| Crystal | Space group | Case | measured | Functional | Remark | V/N [A^3/atom] |
|---|---|---|---|---|---|---|
| Pt2CuAl | P4/mmm | - | - | GGA-PBEsol | - | 13.6 |
| PtIr3Ge2Si2 | Amm2 | - | - | SevenNet-0 (machine-learned potential) | - | 14.8 |
| TaIrTiAl | F-43m | - | - | vdW-DF-C09 | not the ground state | 15.5 |
| ScRhNiLi | F-43m | - | - | HSE | - | 14.0 |
| Ti2Sn | P6_3/mmc | - | volume = 17.81 Å³/atom (diffraction) | HSE12 | - | 17.8 |
| CdZn2STe2 | I-4m2 | +1.5% uniaxial strain parallel to [001] | - | Stillinger-Weber (force field) | - | 27.1 |
| rutile-type RuO2 | - | - | volume = 10.46 Å³/atom (diffraction) | MACE-MPA-0 (machine-learned potential) | - | 11.0 |
| InGa2P3 | P3m1 | -0.8% biaxial strain in the (0001) plane | - | LDA | - | 21.3 |
| AlGa2P2Sb | Cm | (100) in-plane biaxial strain of -2% | - | LDA | - | 21.6 |
| omega-Fe | - | - | Fe (Im-3m): volume = 11.64 Å³/atom (10 K, diffraction) | r²SCAN+rVV10 | - | 12.2 |
| VZnGa2 | P4/mmm | - | - | GGA-PBEsol | - | 13.9 |
| AgCuGa2Te3S | Cm | (001) in-plane biaxial strain of -1.5% | - | PET-MAD-S 1.6+D3(BJ) (machine-learned potential) | - | 25.7 |